compound, symmetry, experiment, functional, result
tetragonal sodium magnesium hydride (Na3MgH5), "P4/mbm, no. 127", -, DFT (r2SCAN), crystal density 1.43 g/cm³; energy relative to competing phases 14 meV atom⁻¹; cohesive energy per atom 2.13 eV per atom
hexagonal Zr-Ni-Sn compound Zr6NiSn2, "P-62m, no. 189", -, DFT (r2SCAN), mean atomic volume 22 Å^3/atom
tetragonal cadmium gold oxide (CdAu2O2), "I41/amd, no. 141", -, hybrid DFT (HSE06), computed smallest direct gap 0.90 eV
orthorhombic barium manganese scandium oxide (Ba2MnScO5), "Pmc21, no. 26", -, r²SCAN+U, mean atomic volume 15 Å^3/atom
triclinic lutetium(III) hydroxide, "P1, no. 1", -, r²SCAN+D4, enthalpy of formation -2.1 eV per atom
trigonal barium lead nickel oxide (BaPb2NiO6), "P-31m, no. 162", -, DFT-PBE, crystal density 6.64 g/cm³; energy relative to competing phases 65 meV atom⁻¹; cohesive energy per atom 4.38 eV per atom
orthorhombic iron titanium fluoride (FeTiF7), "Imma, no. 74", -, r²SCAN+U, mean atomic volume 15 Å^3/atom
rhombohedral Nb2CO, "R-3m, no. 166", -, DFT-PBE, crystal density 7.66 g/cm³; energy relative to competing phases 172 meV atom⁻¹; cohesive energy per atom 7.39 eV per atom; total DOS at the Fermi energy 0.29 per eV per atom
cubic Lu-Ni-Sn compound LuNi4Sn, "F-43m, no. 216", volume 14.18 Å³/atom (diffraction), DFT (r2SCAN), mean atomic volume 14 Å^3/atom
hexagonal Li-Sc-Ga compound LiSc2Ga3, "P63/mmc, no. 194", -, DFT (r2SCAN), enthalpy of formation -0.5 eV per atom
Li5CaMgBi3, Cm, -, hybrid DFT (HSE06), mean atomic volume 25 Å^3/atom
monazite-type calcium sulphate, -, -, DD-RSH-CAM, computed energy by which the lowest direct gap exceeds the band gap with the DD-RSH-CAM functional 0.09 eV
trigonal cesium chromium oxide (CsCr3O8), "P-3m1, no. 164", -, PBE+U, crystal density 3.19 g/cm³
rhombohedral calcium magnesium oxide (Ca4MgO5), "R-3m, no. 166", -, r²SCAN+U, mean atomic volume 13 Å^3/atom
orthorhombic barium chloroiodide, "Pnma, no. 62", -, r²SCAN+rVV10, mean atomic volume 34 Å^3/atom
hexagonal scandium palladium beryllium silicide (Sc3Pd3BeSi2), "P-62m, no. 189", -, DFT (r2SCAN), crystal density 6.07 g/cm³; energy relative to competing phases -12 meV atom⁻¹; cohesive energy per atom 5.07 eV per atom; total DOS at the Fermi energy 0.50 per eV per atom